DFT results

CaLa$_2$S$_2$I$_4$ [No. 12], temperature: 300 by Boltzmann equation in PET-MAD, on a structure that the potential relaxed and DFT didn't -> average lattice thermal conductivity at 300 K from the Boltzmann transport equation with a machine-learned potential 1.01 W/(m·K), lattice contribution to the thermal conductivity at 300 K, maximum over all directions (Boltzmann transport, machine-learnt potential) 1.42 W/(m·K), smallest principal value of the MLIP-based BTE lattice thermal conductivity tensor at 300 K 0.60 W/(m·K), κ$_L$,max/κ$_L$,min at 300 K (MLIP, BTE) 2.37, average isotopically pure lattice thermal conductivity at 300 K (BTE, machine-learning potential) 1.02 W/(m·K), mode-averaged relative phonon linewidth ⟨Γ/ω⟩ (MLFF + BTE, 300 K) 2.8 %
PtSiSb [No. 14], temperature: 300 by Boltzmann equation in PET-MAD, on a structure that the potential relaxed and DFT didn't -> average lattice thermal conductivity at 300 K from the Boltzmann transport equation with a machine-learned potential 14.66 W/(m·K), lattice contribution to the thermal conductivity at 300 K, maximum over all directions (Boltzmann transport, machine-learnt potential) 17.83 W/(m·K), smallest principal value of the MLIP-based BTE lattice thermal conductivity tensor at 300 K 9.54 W/(m·K), κ$_L$,max/κ$_L$,min at 300 K (MLIP, BTE) 1.87, average isotopically pure lattice thermal conductivity at 300 K (BTE, machine-learning potential) 14.84 W/(m·K), mode-averaged relative phonon linewidth ⟨Γ/ω⟩ (MLFF + BTE, 300 K) 0.6 %
CdF$_2$ [No. 136], temperature: 300 by Boltzmann equation in PET-MAD (on a structure that the potential relaxed and DFT didn't) -> average lattice thermal conductivity at 300 K from the Boltzmann transport equation with a machine-learned potential 2.87 W/(m·K) [lab value: CdF2 (Fm-3m): thermal conductivity 4.4 W/(m K) (300 K, steady-state longitudinal heat flow)]
BeCrO4 [I-4], temperature: 300 by Boltzmann equation in PET-OMat, on a structure that the potential relaxed and DFT didn't -> average lattice thermal conductivity at 300 K from the Boltzmann transport equation with a machine-learned potential 4.15 W/(m·K), lattice contribution to the thermal conductivity at 300 K, maximum over all directions (Boltzmann transport, machine-learnt potential) 4.33 W/(m·K), smallest principal value of the MLIP-based BTE lattice thermal conductivity tensor at 300 K 3.78 W/(m·K), κ$_L$,max/κ$_L$,min at 300 K (MLIP, BTE) 1.15, average isotopically pure lattice thermal conductivity at 300 K (BTE, machine-learning potential) 4.15 W/(m·K), mode-averaged relative phonon linewidth ⟨Γ/ω⟩ (MLFF + BTE, 300 K) 3.7 %